Simulation summary

Task: estimate the r2SCAN result for Ag1 In2 Sc1 [P4/mmm].
Answer: average volume per atom 21.0 A^3/atom

Task: estimate the HSE06+D3 result for P2Te3 [P21/c].
Answer: average volume per atom 26.4 A^3/atom

Task: estimate the r2SCAN result for Ag1 Ba1 Ga1 [P2<sub>1</sub>3].
Answer: average volume per atom 29.0 A^3/atom

Q: What does r2SCAN give for Ag2MgSiSe3S [Cm]?
A: The average volume per atom is 24.2 A^3/atom.

Task: estimate the r2SCAN result for Ga2 Ge1 O5 [P-1].
Answer: average volume per atom 10.6 A^3/atom

Task: estimate the r2SCAN result for Al1 N2 Y3 [P6<sub>3</sub>/mmc].
Answer: average volume per atom 18.4 A^3/atom

Q: What does r²SCAN+rVV10 give for germanium diselenide [P-3m1]?
A: The average volume per atom is 23.0 A^3/atom.

Task: estimate the r2SCAN result for O5 Sr3 Ti1 [I4/mcm].
Answer: average volume per atom 15.1 A^3/atom

Q: What does r²SCAN+rVV10 give for Li12Mg6Al [R-3]?
A: The average volume per atom is 20.8 A^3/atom.

Q: What does r2SCAN give for Au2 Pd1 [C2/m]?
A: The average volume per atom is 16.7 A^3/atom.

Task: estimate the HSE06 result for Mg2 O1 Te1 [Pmmn].
Answer: average volume per atom 17.4 A^3/atom

Task: estimate the r2SCAN result for Hf6CoAl2 [P-62m].
Answer: average volume per atom 19.4 A^3/atom

Task: estimate the HSE06 result for ordered ZnTe<sub>0.125</sub>Se<sub>0.875</sub> [F-43m].
Answer: average volume per atom 23.9 A^3/atom

Task: estimate the HSE06 result for rock-salt magnesium selenide [Fm-3m].
Answer: average volume per atom 20.4 A^3/atom

Q: What does r2SCAN give for NaCu3S3 [P-31m]?
A: The average volume per atom is 18.0 A^3/atom.

Task: estimate the r2SCAN result for Co2 Ga1 Ru1 [Fm-3m].
Answer: average volume per atom 12.4 A^3/atom

Q: What does PBEsol give for Cu1 Pd4 [I4/mmm]?
A: The average volume per atom is 13.9 A^3/atom.

Task: estimate the r²SCAN+rVV10 result for ordered HgSe<sub>0.75</sub>S<sub>0.25</sub> [P3<sub>2</sub>21].
Answer: average volume per atom 25.6 A^3/atom

Q: What does r2SCAN give for Ni1 O8 Ta2 Zn2 [C2/c]?
A: The average volume per atom is 11.0 A^3/atom.

Q: What does r2SCAN give for Li2 Mg1 O2 [P-3m1]?
A: The average volume per atom is 8.4 A^3/atom.

Task: estimate the r2SCAN result for Al5 Co2 Ho3 [P4/mbm].
Answer: average volume per atom 18.1 A^3/atom

Task: estimate the r2SCAN result for Cu9 Ge4 Sr1 [I4/mcm].
Answer: average volume per atom 14.3 A^3/atom
When it is measured, the volume is 14.55 Å³/atom (diffraction).

Task: estimate the r2SCAN result for Ce2 Tc1 [Pnma].
Answer: average volume per atom 25.1 A^3/atom

Q: What does r2SCAN give for Mn1 Pt2 Si1 [Cmcm]?
A: The average volume per atom is 14.9 A^3/atom.

Q: What does HSE06+D3 give for AgZn2InTe4 [I-4]?
A: The average volume per atom is 29.8 A^3/atom.

Q: What does r2SCAN give for Ge1 Ni1 Sc1 [Pnma]?
A: The average volume per atom is 15.4 A^3/atom.

Task: estimate the PBEsol result for Ti3InN [Pm-3m].
Answer: average volume per atom 14.3 A^3/atom

Q: What does r2SCAN give for S4 Sc8 Se3 [C2/m]?
A: The average volume per atom is 19.7 A^3/atom.

Q: What does r2SCAN give for rock-salt TaC [Fm-3m]?
A: The average volume per atom is 11.1 A^3/atom.
As measured, it has a volume of 11.04 Å³/atom (diffraction).

Q: What does r2SCAN give for Cd5 O1 Se4 [I-4m2]?
A: The average volume per atom is 25.6 A^3/atom.

Task: estimate the r2SCAN result for Ga4 Ge2 Ru1 Y2 [I4/mmm].
Answer: average volume per atom 19.4 A^3/atom

Q: What does r2SCAN give for Ba3 Ir2 Mg1 O9 [P6<sub>3</sub>/mmc]?
A: The average volume per atom is 13.7 A^3/atom.